Computed values

DFT-HSE06 predicts that Ga1 Mg1 Nb1 Os1 in F-43m, #216 has a theoretical VBM–CBM gap of 0.96 eV. DFT-HSE06 predicts that a (110) surface slab of Cu1 S1 Sc2 (slab thickness of about 10 Å, indexed in the ordered cell, Sc atoms nearest the surface replaced with Lu) has a theoretical VBM–CBM gap of 0.00 eV. DFT-PBEsol predicts that K1 Ni2 P2 Sb2 in Immm, #71 has a theoretical VBM–CBM gap of 0.00 eV. r2SCAN+D3(BJ) gives the (100) surface of Cu8P in I4/mmm (15.1 Å film) a theoretical VBM–CBM gap of 0.00 eV. DFT-HSE06 predicts that the (0 0 1) surface plane of Al2 Mg3 Zn9 in Immm, #71 (thickness t = 11.7 Å) has a theoretical VBM–CBM gap of 0.00 eV. DFT-HSE06 predicts that the (010) surface of Ta3Nb2VC6 in C2/m (4.7 Å film) has a theoretical VBM–CBM gap of 0.00 eV. DFT-HSE06 predicts that the (100) surface of InSb in P42/mnm (11.9 Å film) has a theoretical VBM–CBM gap of 1.00 eV. When bulk InSb (sphalerite, F-43m) is measured, the band gap is 0.18 eV (at Γ). DFT-PBEsol predicts that the (11-20) surface plane of Ga1 La1 Pd2 in R-3m, #166 (thickness t = 8.8 Å) has a theoretical VBM–CBM gap of 0.00 eV. TM gives S3 Sn2 Te1 in Pmc2<sub>1</sub>, #26 a theoretical VBM–CBM gap of 0.00 eV. DFT-HSE06 predicts that the (100) surface of Ir2CuO6 in P42/mnm (4.5 Å film) has a theoretical VBM–CBM gap of 0.00 eV. DFT-HSE06 predicts that wurtzite-derived Mg<sub>2</sub>SbN<sub>3</sub> in Cmc2<sub>1</sub>, #36 has a theoretical VBM–CBM gap of 2.76 eV. DFT-HSE06 gives the (0001) surface plane of Ir1 O6 Ru2 in P-3m1, #164 (thickness t = 8.2 Å) a theoretical VBM–CBM gap of 0.00 eV. HSE06+D3(BJ) predicts that a nanosheet of Pt2 S3 Se3 Ta1 in Cm, #8 (number of layers: 2) has a theoretical VBM–CBM gap of 0.00 eV. DFT-HSE06 predicts that the (100) surface of CaCu2Zn2 in I4/mmm (6.2 Å film) has a theoretical VBM–CBM gap of 0.00 eV. MGGAC predicts that TiRuBi2O8 in Amm2 has a theoretical VBM–CBM gap of 0.00 eV. HSE06+D3 gives a nanosheet of Hf3 S8 Te2 Zr2 in Cm, #8 (1-layer) a theoretical VBM–CBM gap of 0.63 eV. DFT-HSE06 gives the (10-10) surface of Ta3Nb3Pt2 in R32 (4.2 Å film) a theoretical VBM–CBM gap of 0.00 eV. DFT-r2SCAN gives the (001) surface of alpha-cristobalite GeO2 in P41212 (5.4 Å film) a theoretical VBM–CBM gap of 2.73 eV. In experiments on bulk GeO2 (rutile, P42/mnm), the band gap is 4.68 eV (10 K, optical absorption). r2SCAN-L predicts that ZrFe2Zn20 in Fd-3m has a theoretical VBM–CBM gap of 0.00 eV. r2SCAN+D3(BJ) predicts that the (1 1 0) surface plane of Au1 Cu1 Mg1 Y1 in F-43m, #216 (thickness t = 9.5 Å) has a theoretical VBM–CBM gap of 0.00 eV. PBEsol+DMFT predicts that the (0 1 0) surface plane of Nb3 Pd1 in Cmmm, #65 (thickness t = 6.6 Å) has a theoretical VBM–CBM gap of 0.00 eV. PBEsol+DMFT predicts that the (1 1 0) surface plane of Al1 Mn2 Mo1 in Fm-3m, #225 (thickness t = 8.2 Å) has a theoretical VBM–CBM gap of 0.00 eV. WC predicts that sodium chromate(VI) in I-42m, #121 has a theoretical VBM–CBM gap of 3.14 eV. DFT-r2SCAN gives Au1 Cl1 Cs1 F2 in C2/m, #12 a theoretical VBM–CBM gap of 1.58 eV.